| Compound | Symmetry | Case | Theory | Remark | Highest-frequency Γ mode without LO–TO splitting [cm⁻¹] | observed |
|---|---|---|---|---|---|---|
| TiHfSi | P63/mmc | +2.4% biaxial strain in the (0001) plane | DFT-PBE | without LO-TO splitting | 311 | - |
| wurtzite InP | - | [112̄0], [11̄00] shear strain component = +4.5% | DFT-PBE | without LO-TO splitting | 314 | unstrained InP (zinc blende (B3), F-43m): highest zone-centre phonon = 306.9 cm⁻¹ (confocal micro-Raman) |
| hexagonal close-packed Zr | - | -0.5% [0001] uniaxial strain | PET-OMAD-S (machine-learned potential) | without LO-TO splitting | 166 | - |
| O₆Pb₂TiZr | Pmm2 | Pm starting geometry | DFT-PBE | without LO-TO splitting | 718 | - |
| Br₄CuIn | C2/m | - | MACE-MPA-0+D3(BJ) (machine-learned potential) | without LO-TO splitting | 197 | - |
| C₅Si₄Sn | I4̄ | - | GFN1-xTB (tight binding) | without LO-TO splitting | 784 | - |
| CuPt-ordered GaInSb₂ | - | -2.4% biaxial strain in (0001), no Poisson relaxation | DFT-PBE | without LO-TO splitting | 209 | - |
| CdPbP2 | P-4m2 | at 2 GPa | DFT-PBEsol | without LO-TO splitting | 306 | - |
| Al₇Sn | P4/mmm | - | PET-OMAD-S (machine-learned potential) | without LO-TO splitting | 289 | - |
| Ba₃O₉SnZr₂ | P4/mmm | - | MACE-MPA-0+D3(BJ) (machine-learned potential) | without LO-TO splitting | 721 | - |
| Si₂Sr | P6/mmm | - | PET-OMAD-S (machine-learned potential) | without LO-TO splitting | 417 | - |
| GeN₈Si₂Sn₃ | Pm | - | SevenNet-0 (machine-learned potential) | without LO-TO splitting | 894 | - |